Simulation summary

epsilon-FeSi (P2_13, No. 198), pressure: 8 GPa by LDA → average volume per atom 10.2 Å3/atom
Hf3SnO8 (C222), on the lattice of Hf3TiO8 by PBEsol → calculated direct band gap 4.490 eV
orthorhombic Sn2PdAg5 (Pmm2, No. 25) by PBEsol → DOS within ~0.2 eV of E_F 0.288 states/eV per atom
GeSe, sheet, +2% uniaxial strain in its plane, at right angles to a shortest lattice vector, other dimensions held by PBEsol → mean nearest-neighbor separation 2.506 Å, height difference Δz between the highest and lowest atoms 2.620 Å, distance from selenium to the closest atom in its first coordination shell 2.506 Å, d_max from Se to its first coordination shell 2.660 Å
orthorhombic Ta2FeScO8 (Imm2, No. 44) by SevenNet-0 (machine-learned potential) (remark: without LO-TO splitting) → top zone-centre optical mode 793 cm^-1
rhombohedral Al3In2P2As3 (R3m, No. 160) by LAK → calculated direct band gap 1.887 eV
trigonal VMnAsP (P3m1, No. 156), pressure: 6 GPa by PBEsol → average volume per atom 13.0 Å3/atom
Mg2CeCu9 (P63/mmc), -1% biaxial strain in the (11-20) plane by MACE-MPA-0 (machine-learned potential) → average volume per atom 14.8 Å3/atom
gamma′-Ni3Al (Pm-3m), +2.4% uniaxial strain along [001], other dimensions held by PBEsol → DOS within ~0.2 eV of E_F 0.923 states/eV per atom, average electron speed at the Fermi level 2.352 10⁵ m/s, spin polarization ratio near the Fermi energy -40.54 %, maximum site-projected spin moment 0.242 Bohr magnetons, E_strained − E_unstrained 4.853 meV per atom, uniaxial stress (tension positive) 6.104 GPa; vs measured: unstrained Ni3Al (cubic Cu3Au type (L1_2), Pm-3m): ordered moment 0.075 μB (for Ni, magnetisation)
hexagonal Nb5CN4 (P-6m2, No. 187) by MACE-MPA-0 (machine-learned potential) → compression modulus 360 GPa
rhombohedral GaInO3 (R3c, No. 161), +2% (10-10) biaxial strain by PBEsol → average volume per atom 11.3 Å3/atom; vs measured: unstrained GaInO3 (P63/mmc): volume 11.42 Å³/atom (diffraction)
hexagonal MoTiN2 (P-6m2, No. 187), pressure: 4 GPa by r²SCAN (remark: doubtful: the average over energy may be far from the value at the Fermi level itself, and can even change the other way) → DOS within ~0.2 eV of E_F 0.546 states/eV per atom
Sn4S5Se3 (P3m1), +0.8% biaxial strain in the (0001) plane by PBE+D3(BJ) → unit cell dimension a 3.759 Å, lattice constant c 23.48 Å, density ρ 5.040 g/cc, mean nearest-neighbor separation 2.635 Å, distance from selenium to the closest atom in its first coordination shell 2.702 Å, d_max from Se to its first coordination shell 2.709 Å
LT-PtTiGe, -1% (111) biaxial strain by PBE → E_strained − E_unstrained 3.193 meV per atom, mean biaxial stress (tension positive) -2.879 GPa
trigonal Ge2Si (P-3m1, No. 164) by GFN1-xTB (tight binding) → average volume per atom 23.5 Å3/atom
tetragonal SrLi4Se2I2 (P4/mmm, No. 123), +2% uniaxial deformation along [110] by RPBE → hole effective mass m_h* harmonically averaged over directions 0.787 m₀, E_strained − E_unstrained 1.285 meV per atom, uniaxial stress (tension positive) 0.686 GPa
Pb2CGe (P-4m2) by LDA → average volume per atom 24.5 Å3/atom
ψ-In2Au3 by PBE → average volume per atom 22.0 Å3/atom
trigonal MoWN2 (P3m1, No. 156), +2% (10-10) biaxial strain by PET-MAD-S 1.6 (machine-learned potential) → E_strained − E_unstrained 13.67 meV per atom, mean biaxial stress (tension positive) 9.466 GPa
trigonal Ga4TeSe3 (P3m1, No. 156), -0.5% (0001) biaxial strain by PBE+D3 → hole effective mass m_h* harmonically averaged over directions 0.185 m₀, E_strained − E_unstrained 0.591 meV per atom, mean biaxial stress (tension positive) -0.582 GPa
rhombohedral Sn2Si3Ge5 (R3m, No. 160), [010], [001] shear strain component = +2.25% by PBEsol → mean nearest-neighbor separation 2.445 Å, distance from germanium to the closest atom in its first coordination shell 2.393 Å, d_max from Ge to its first coordination shell 2.641 Å
B2 IrY (Pm-3m, No. 221) by BLYP → compression modulus 128 GPa
cubic SrRuO3 (Pm-3m) by WC → magnetization M 0.28 Bohr magnetons per atom; vs measured: SrRuO3 (orthorhombic perovskite, Pnma): saturation moment per atom 0.32 μB (single crystal, magnetization)
orthorhombic ZrHf3O8 (Amm2, No. 38), +1% uniaxial deformation along [001] by r²SCAN → E_strained − E_unstrained 0.875 meV per atom, uniaxial stress (tension positive) 2.960 GPa
orthorhombic HfV2TaSi4 (Pmmm, No. 47), pressure: 4 GPa by PET-OMat-S (machine-learned potential) → average volume per atom 14.5 Å3/atom
tetragonal NiRu (P4/mmm, No. 123), +3% uniaxial deformation along [100] by PBEsol → DOS within ~0.2 eV of E_F 1.347 states/eV per atom, average electron speed at the Fermi level 3.808 10⁵ m/s, E_strained − E_unstrained 7.911 meV per atom, uniaxial stress (tension positive) 6.755 GPa
hexagonal WSeTe (P-6m2, No. 187), +1% equibiaxial strain in (0001), other strain components zero by rev-vdW-DF2 → mean nearest-neighbor separation 2.651 Å, distance from selenium to the closest atom in its first coordination shell 2.578 Å, d_max from Se to its first coordination shell 2.578 Å
monoclinic Ni2Co3 (C2/m, No. 12) by LDA (remark: doubtful: it includes the strain energy of another functional's geometry) → formation enthalpy 0.01 eV/atom
fluorite-type CoSi2 (Fm-3m), -1.2% biaxial strain in the (001) plane by WC → DOS within ~0.2 eV of E_F 0.347 states/eV per atom, average electron speed at the Fermi level 7.357 10⁵ m/s
Sc2CuSiN4 (P-6m2) by PBE → average volume per atom 11.8 Å3/atom
fcc Al, +2% uniaxial deformation along [111], cell otherwise fixed by PBE → calculated electronic band gap 0.00 eV; vs measured: unstrained Al (Fm-3m): band gap 0 eV (a metal, no gap)
trigonal InSc2N3 (P-3m1, No. 164), +2.4% (0001) biaxial strain by PBE → E_strained − E_unstrained 17.14 meV per atom, mean biaxial stress (tension positive) 9.593 GPa